[HSE06] tetragonal KIO4 (#88): cell volume per atom = 17.9 Å3/atom [experiment: volume 17.49 Å³/atom (diffraction)]
[r2SCAN] tetragonal Zr2CuSb3 (#115): enthalpy of formation = -0.53 eV/atom
[PBEsol] cubic Sc6In2N (#225): cell volume per atom = 19.6 Å3/atom
[r2SCAN] T2-Nb5SiB2, (112) slab: γ_surf = 3.05 J/m2
[r2SCAN+rVV10] CdAlSbS (Pca21): density = 4.56 g/cc, formation energy with respect to competing phases = 46 meV per atom, crystal binding energy relative to isolated atoms = 3.28 eV/atom
[r2SCAN] Sc11Rh4Al9 (Cmmm): shear modulus G = 52 GPa, modulus of elasticity = 132 GPa
[r2SCAN] monoclinic Hf3Pd3Al2 (#12), (100) slab: γ_surf = 1.71 J/m2
[r2SCAN+rVV10] Bi4Sb3Te (Pm): density = 8.47 g/cc, formation energy with respect to competing phases = 53 meV per atom, crystal binding energy relative to isolated atoms = 2.65 eV/atom, density of states at the Fermi level = 0.51 per eV per atom
[the study of a defect in DD-RSH-CAM (in r2SCAN+rVV10's lattice)] tetragonal Sr5Bi3N (#140), Ca interstitial (Ca_i): donor level below the CBM (DD-RSH-CAM) = 0.07 eV, min(E_T − E_V, E_C − E_T) for the deepest defect level in DD-RSH-CAM = 0.32 eV
[r2SCAN] tetragonal WMo7 (#123): incompressibility = 279 GPa
[HSE06] Sr2SmBiO6 (P21/c): density = 6.89 g/cc, formation energy with respect to competing phases = -31 meV per atom
[r2SCAN, harmonic] tetragonal PtSe (#131): frequency of the lowest-lying optic mode at the Brillouin-zone centre (r²SCAN, imaginary taken as negative) = 93 1/cm, largest vibrational wavenumber at the Brillouin-zone centre (r2SCAN, LO shift omitted) = 286 1/cm, r2SCAN minimum phonon frequency ω_min over cell-doubling modes (< 0 if imaginary) = 22 1/cm, largest imaginary phonon frequency (r2SCAN, given as negative, 0 if none) = 0 1/cm, max. phonon freq. (r2SCAN) = 286 1/cm, phonon DOS centroid (r2SCAN) = 170 1/cm
[r2SCAN+U] MgCo7B16O32 (C2): incompressibility = 191 GPa
[MS2] tetragonal PtZnGa (#131): magnetic moment per atom = 0.00 μB per atom
[r2SCAN] monoclinic Sr2SiS4 (#4): high-frequency dielectric constant ε_∞ (r2SCAN) = 4.43
[r2SCAN+rVV10] NdDy3 (P63/mmc), (20-21) surface: workfunction = 3.17 eV
[a search for surface states (r2SCAN+rVV10)] orthorhombic Cd2ZnSe3 (#44) (remark: may differ on a face or cut of like energy): theoretical extent of unoccupied surface states into the band gap = 0.00 eV, theoretical extent of occupied surface states into the band gap = 0.09 eV, theoretical part of the energy gap E_g taken up by surface states = 0.09 eV
[RPBE] cubic LiNi3Ga4 (#229), (110) slab, slab: large: ΔE_ads(CO) at the RPBE level = -0.83 eV
[r2SCAN] Fe5Ni2 (I4/mmm): density = 8.17 g/cc, formation energy with respect to competing phases = 35 meV per atom, crystal binding energy relative to isolated atoms = 4.70 eV/atom, density of states at the Fermi level = 0.63 per eV per atom
[r2SCAN] TiRh4In3 (Im-3m): spin polarization P of the electric current (P < 0 for minority spin) = 0.00 %, lowest intraband plasma frequency over all polarization directions = 3.82 eV, ħω_p (largest principal component) = 3.82 eV, resistivity–mean free path product = 16.3 10⁻¹⁶ Ω m², best-axis ρλ product = 16.3 10⁻¹⁶ Ω m², resistivity × electron MFP, worst axis = 16.3 10⁻¹⁶ Ω m²
[r2SCAN] tetragonal DyZnAsO (#129): density = 7.75 g/cc, formation energy with respect to competing phases = -36 meV per atom
[a fit to the RPA's screening (on r2SCAN's bands)] monoclinic KAlTe2 (#15): screening parameter μ = 1.11 Å⁻¹
[r2SCAN] cubic Co7ZnSi16 (#225): cell volume per atom = 12.8 Å3/atom
[r2SCAN] tetragonal PrIn2Sn (#123), (111) slab: γ_surf = 0.61 J/m2